First-principles data

Compound, Symmetry, Theory, Result, observed
zinc-blende MgS, -, PBEsol, cell volume per atom 22.5 Å3/atom, MgS (Fm-3m): volume 17.61 Å³/atom (diffraction)
GaAl3P3As, Pmm2, r²SCAN+D4, ΔH_f -0.64 eV per atom, -